Calculated properties

## Tl₂As₂SnS₆ [P3̄, No. 147]
HSE06@PBE results
calculated band-gap energy: 1.67 eV
expt.: band gap 1.68 eV (powder, diffuse reflectance)

## In2PAs [P3m1], P3m1 order with 25% unlike pairs
HSE06@PBE results
calculated band-gap energy: 0.73 eV

## Mn₇PtPd₆ [P4/mmm, No. 123]
DFT (PBEsol) results
calculated band-gap energy: 0.00 eV

## TiIr₂NiSi₄ [Pm, No. 6], +2.25% shear strain between [100] and [010]
DFT (PBE) results
calculated band-gap energy: 0.00 eV

## InGaAlN3 [P63mc]
DFT (PBEsol) results
calculated band-gap energy: 0.91 eV

## ordered Zr₀.₅Hf₀.₅O₂ [P4̄m2, No. 115], on the lattice of ZrTiO4
PBE0 results
calculated band-gap energy: 6.85 eV

## VBC [P-6m2], +2.4% biaxial strain in the (11-20) plane, other dimensions held
DFT (PBE) results
calculated band-gap energy: 0.00 eV

## Al4TeSe2S [P3m1]
PBE+D3(BJ) results
calculated band-gap energy: 0.58 eV

## ZrPtS4 [P2/m], -4.5% biaxial strain in the (100) plane
PBE+rVV10L results
calculated band-gap energy: 0.22 eV

## ScMnCo [Amm2, No. 38], -1% biaxial strain in the (100) plane
r2SCAN+rVV10 results
calculated band-gap energy: 0.00 eV

## ordered AlP₀.₈Sb₀.₂ [Imm2, No. 44], on the lattice of Ga5P4Sb
revPBE+D3(BJ) results
calculated band-gap energy: 0.64 eV

## CuAu-ordered In₀.₅Ga₀.₅P
DFT (PBEsol) results
calculated band-gap energy: 0.89 eV
expt.: In0.5Ga0.5P (alloy, F-43m): band gap 1.9 eV (298 K, direct, random alloy (disordered Ga/In))

## BN [P6̄m2, No. 187], -1% uniaxial strain along [11-20]
GW (G₀W₀@PBE) results
calculated band-gap energy: 5.79 eV
expt.: unstrained BN (P-6m2): optical gap 6.04 eV (deep-UV cryogenic micro-photoluminescence of the exciton)

## Y₂HgSe₄ [P3m1, No. 156], at 1.5 GPa
hybrid DFT (HSE06) results
calculated band-gap energy: 0.79 eV

## Ge4Si3C3 [R3m]
DFT (PBEsol) results
calculated band-gap energy: 0.00 eV

## PbFCl-type SrFBr, +5.4% shear strain between [001] and [110]
DFT (r2SCAN) results
calculated band-gap energy: 5.75 eV